We ran OFR2 on RuPdNi2B2 in Fmm2 (-2.4% equibiaxial strain in (010), other strain components zero) (remark: doubtful: the average over energy may be far from the value at the Fermi level itself, and can even change the other way) and found that its electronic DOS in a window of about ±0.2 eV centered on the Fermi energy is 0.442 states/eV per atom.
When LuTiNO2 in Imma is calculated with WC, the harmonic mean of the directional hole effective masses is 0.247 m₀.
We ran GGA-PBEsol on IrBO3 in R-3c and found that its heat of formation is -1.48 eV atom⁻¹.
We ran SevenNet-0 (machine-learned potential) on Ti4FeCo3 in P4/mmm and found that its atomic volume is 13.2 Å^3/atom.
When Sr2AlNbO6 in P4/mmm (-2% uniaxial strain along [001]) is calculated with HSE06, the unit-cell parameter a is 3.938 angstrom, the lattice parameter c is 7.635 angstrom, the theoretical density is 5.486 g/cm3, the average distance from each atom to its closest neighbor is 2.065 angstrom, the shortest Nb nearest-neighbour distance is 1.918 angstrom and the first-shell Nb bond distance (max.) is 1.969 angstrom.
When Al4B3P3As4 in R3m is calculated with r²SCAN, the heat of formation is -0.19 eV atom⁻¹.
We ran rev-vdW-DF2 on SiCl4 in I-43m and found that its median photon energy hν for optical transitions is 9.976 eV.
When SnSi3O8 in C2 (+1.5% biaxial strain in the (001) plane) is calculated with HSE06@PBE, the computed band gap is 5.45 eV.
We ran GGA-PBEsol on AlBN2 in P3m1 (+1.5% biaxial strain in the (0001) plane, other dimensions held) and found that its frequency of the lowest Γ-point optical mode (negative values denote imaginary frequencies) is 301.5 cm⁻¹, its one-third of the trace of the high-frequency dielectric tensor is 4.963, its static refractive index n(0) averaged over directions is 2.228 and its double refraction (ne − no) is -0.022.
When ScPt2Sn in Cmcm (cell parameters taken from ScPt2Ge) is calculated with LDA, the electronic DOS in a window of about ±0.2 eV centered on the Fermi energy is 0.265 states/eV per atom.
When Ti3Si4Ge2 in C2 is calculated with GGA-PBEsol, the heat of formation is -0.59 eV atom⁻¹.
Measurements on PbO2 (P42/mnm) at ambient pressure find a volume of 13.88 Å³/atom (diffraction). We ran GGA-PBEsol on fluorite-type PbO2 (4.5 GPa) and found that its atomic volume is 12.3 Å^3/atom.
We ran r²SCAN on Nb3TaVN5 in Cm (biaxial ε∥ = -1%, (001) plane) and found that its unit-cell parameter a is 7.517 angstrom, its lattice constant b is 2.891 angstrom, its lattice parameter c is 9.925 angstrom, its theoretical density is 9.370 g/cm3, its average distance from each atom to its closest neighbor is 2.158 angstrom and its shortest Nb nearest-neighbour distance is 2.126 angstrom.
When ZnN6 in C2 (biaxial ε∥ = +2.4%, (010) plane) is calculated with GGA-PBEsol, the computed lowest direct band-gap energy E_dir is 3.280 eV.
When MnPd2PtNi4 in P4/mmm is calculated with WC, the electronic DOS in a window of about ±0.2 eV centered on the Fermi energy is 1.423 states/eV per atom, the spin polarization near the Fermi level is -43.86 % and the maximum spin magnetic moment on a single atom is 3.586 μB.
When Ag9Li in Pmmm is calculated with PET-MAD-S 1.6 (machine-learned potential), the modulus of rigidity (Hill average) is 29.24 GPa, the E_Hill is 77.93 GPa, the νH is 0.333, the longitudinal sound speed in the polycrystalline material is 3.515 km s⁻¹, the polycrystalline transverse sound velocity is 1.760 km s⁻¹ and the ΘD (elastic) is 227.7 K.
When LaAuGa6 in P4/mmm is calculated with optB88-vdW, the electronic DOS in a window of about ±0.2 eV centered on the Fermi energy is 0.289 states/eV per atom.
We ran r²SCAN on Pb2Cu2Cr2TeS5 in Pm and found that its heat of formation is -0.59 eV atom⁻¹.
When Cd2GeO4 in Pbam (on the lattice of Cd2SnO4) is calculated with r²SCAN, the ΘD (elastic) is 348.0 K.
When YAl2Ga6 in P6/mmm is calculated with TM, the electronic DOS in a window of about ±0.2 eV centered on the Fermi energy is 0.393 states/eV per atom.
When Nd2FeCoO6 in P4/mmm (15 GPa) is calculated with revTPSS (remark: doubtful: the cells may be in different spin or electronic states, so their differences needn't come from the stated change), the electronic DOS in a window of about ±0.2 eV centered on the Fermi energy is 0.515 states/eV per atom, the spin polarization near the Fermi level is -11.50 % and the maximum spin magnetic moment on a single atom is 2.830 μB.
When Hg2TlAlCl4 in Cm is calculated with B1WC, the computed lowest direct band-gap energy E_dir is 2.443 eV.
We ran HSE06 on Al3Ga in Pm-3m and found that its computed band gap is 0.00 eV.
When Ag2Zn3In3 in R32 is calculated with HSE06, the heat of formation is 0.02 eV atom⁻¹.
When Sc5BiTe4 in Immm is calculated with BLYP, the atomic volume is 27.6 Å^3/atom.
When Ga4NP3 in P3m1 (-1% uniaxial strain along [1-100]) is calculated with MACE-MPA-0 (machine-learned potential), the E_strained − E_unstrained is 0.580 meV atom⁻¹ and the σ (uniaxial, tension positive) is -1.012 GPa.
When In2C3P6 in Cmmm is calculated with MS0, the atomic volume is 21.1 Å^3/atom.
We ran r2SCAN+rVV10 on MoOBr2 in C2/m and found that its unit-cell parameter a is 13.85 angstrom, its lattice constant b is 3.767 angstrom, its lattice parameter c is 6.821 angstrom, its theoretical density is 5.262 g/cm3, its average distance from each atom to its closest neighbor is 2.234 angstrom and its lattice parameter β (conventional cell) is 105.4 deg.
When WInO4 in P-3m1 is calculated with HSE06, the computed band gap is 5.21 eV.
When Li2TaO3 in C2/m (atomic ordering with Imm2 symmetry) is calculated with r²SCAN, the unit-cell parameter a is 4.920 angstrom, the lattice constant b is 9.549 angstrom, the lattice parameter c is 4.919 angstrom, the theoretical density is 7.375 g/cm3 and the average distance from each atom to its closest neighbor is 2.011 angstrom.
We ran HSE06+BSE on ZrMo2O8 in C2/m (-0.8% uniaxial strain along [001]) and found that its EB of the lowest-lying direct exciton is 0.882 eV, its E_opt (first bright exciton) is 3.648 eV and its refractive index at 589 nm including excitonic effects is 2.261.
We ran r²SCAN on Li7NbO6 in R3 (biaxial ε∥ = -1%, (11-20) plane) (remark: doubtful) and found that its average electron effective mass is 2.87 m₀.